- CuPt-ordered In2PAs (R3m): PBEsol shear modulus (VRH average) 29.02 GPa, E_VRH 75.06 GPa, energy difference ΔE with respect to the P3m1 phase -6.40 meV per atom, Poisson's ratio (Voigt–Reuss–Hill average) 0.293, empirically estimated Vickers hardness 4.382 GPa, polycrystalline longitudinal sound velocity 4.368 km s⁻¹
- Mg₂PtGaO₆ (R3, rhombohedral): SevenNet-l3i5 (machine-learned potential) shear modulus (VRH average) 59.04 GPa, E_VRH 157.2 GPa, stiffness matrix element C11 248.4 GPa, stiffness matrix element C12 121.8 GPa, stiffness matrix element C13 110.2 GPa, stiffness matrix element C33 223.7 GPa
- MgNb2S4 (Pnnm): PET-OMat-S (machine-learned potential) shear modulus (VRH average) 53.22 GPa, E_VRH 131.5 GPa, Poisson's ratio (Voigt–Reuss–Hill average) 0.236, polycrystalline longitudinal sound velocity 5.930 km s⁻¹, transverse wave speed cT in a polycrystalline solid 3.487 km s⁻¹, Debye temperature (elastic) 436.3 K
- In₈P₇As (Fmm2, orthorhombic): MACE-MPA-0+D3(BJ) (machine-learned potential) shear modulus (VRH average) 27.30 GPa, E_VRH 72.53 GPa, Poisson's ratio (Voigt–Reuss–Hill average) 0.329, empirically estimated Vickers hardness 4.122 GPa, polycrystalline longitudinal sound velocity 4.726 km s⁻¹, transverse wave speed cT in a polycrystalline solid 2.388 km s⁻¹
- Ag₇Cu (I4/mmm, tetragonal): EAM (force field) shear modulus (VRH average) 33.84 GPa, E_VRH 92.18 GPa, stiffness matrix element C11 135.7 GPa, stiffness matrix element C12 100.7 GPa, stiffness matrix element C13 98.82 GPa, stiffness matrix element C33 135.7 GPa
- Ti₄NbCu₃ (P4/mmm, tetragonal): MACE-MPA-0 (machine-learned potential) (remark: doubtful: it relaxed to a cell whose proportions differ from the given one's by over 8%) shear modulus (VRH average) 23.42 GPa, E_VRH 65.61 GPa, stiffness matrix element C11 127.8 GPa, stiffness matrix element C12 122.3 GPa, stiffness matrix element C13 98.82 GPa, stiffness matrix element C33 112.8 GPa
- BaPb₃S₄ (Cmmm, orthorhombic): PBEsol shear modulus (VRH average) 28.58 GPa, E_VRH 73.34 GPa, Poisson's ratio (Voigt–Reuss–Hill average) 0.283, polycrystalline longitudinal sound velocity 3.734 km s⁻¹, transverse wave speed cT in a polycrystalline solid 2.055 km s⁻¹
- In5AlP5Bi (P3m1): PET-OMAD-S (machine-learned potential) shear modulus (VRH average) 22.27 GPa, E_VRH 59.41 GPa, stiffness matrix element C11 92.36 GPa, stiffness matrix element C12 45.51 GPa, stiffness matrix element C13 37.78 GPa, stiffness matrix element C33 109.0 GPa
- ZnCd₄S₃Se₂ (R3m, rhombohedral): PET-OMAD-S (machine-learned potential) shear modulus (VRH average) 18.32 GPa, E_VRH 49.74 GPa, stiffness matrix element C11 87.12 GPa, stiffness matrix element C12 44.95 GPa, stiffness matrix element C13 40.84 GPa, stiffness matrix element C33 97.52 GPa
- Ge₃Sn₂SiN₈ (Pm, monoclinic): PET-MAD-S 1.6 (machine-learned potential) shear modulus (VRH average) 60.83 GPa, E_VRH 159.1 GPa, Poisson's ratio (Voigt–Reuss–Hill average) 0.308, empirically estimated Vickers hardness 9.186 GPa, polycrystalline longitudinal sound velocity 6.425 km s⁻¹, transverse wave speed cT in a polycrystalline solid 3.385 km s⁻¹
- IrNiCu₃Al₅ (P4mm, tetragonal): PBEsol (remark: doubtful) shear modulus (VRH average) 52.92 GPa, E_VRH 142.9 GPa, stiffness matrix element C11 189.8 GPa, stiffness matrix element C13 150.4 GPa, stiffness matrix element C33 174.7 GPa, Poisson's ratio (Voigt–Reuss–Hill average) 0.350
- NaSrGeNbO6 (F-43m): MACE-MPA-0 (machine-learned potential) shear modulus (VRH average) 107.6 GPa, E_VRH 267.5 GPa, stiffness matrix element C11 318.2 GPa, stiffness matrix element C12 100.5 GPa, stiffness matrix element C44 106.8 GPa, Poisson's ratio (Voigt–Reuss–Hill average) 0.242
- TaFe2Al (P4/mmm): PET-OMat-S (machine-learned potential) shear modulus (VRH average) 108.2 GPa, E_VRH 276.4 GPa, stiffness matrix element C11 369.1 GPa, stiffness matrix element C12 148.6 GPa, stiffness matrix element C13 113.2 GPa, stiffness matrix element C33 371.9 GPa
- Ca₃SiO₅ (I4/mcm, tetragonal): rigid-ion Morse (force field) shear modulus (VRH average) 54.61 GPa, E_VRH 138.0 GPa, stiffness matrix element C11 150.9 GPa, stiffness matrix element C12 56.11 GPa, stiffness matrix element C13 74.17 GPa, stiffness matrix element C33 169.0 GPa [expt.: Ca3SiO5 (phase not stated): Young's modulus 135 GPa]
- rock salt GaAs, in the GaP lattice: PET-MAD-S 1.6 (machine-learned potential) shear modulus (VRH average) 52.82 GPa, E_VRH 141.5 GPa, stiffness matrix element C11 295.8 GPa, stiffness matrix element C12 72.00 GPa, stiffness matrix element C44 30.26 GPa, Poisson's ratio (Voigt–Reuss–Hill average) 0.339 [expt.: unstrained GaAs (F-43m): shear modulus 46.6 GPa, Poisson's ratio 0.24; unstrained GaAs (zincblende, F-43m): Young's modulus 120 GPa]
- Lu2C3N6 (C2/m): PET-MAD-S 1.6 (machine-learned potential) shear modulus (VRH average) 47.15 GPa, E_VRH 123.3 GPa, Poisson's ratio (Voigt–Reuss–Hill average) 0.307, polycrystalline longitudinal sound velocity 5.386 km s⁻¹, transverse wave speed cT in a polycrystalline solid 2.840 km s⁻¹, Debye temperature (elastic) 411.3 K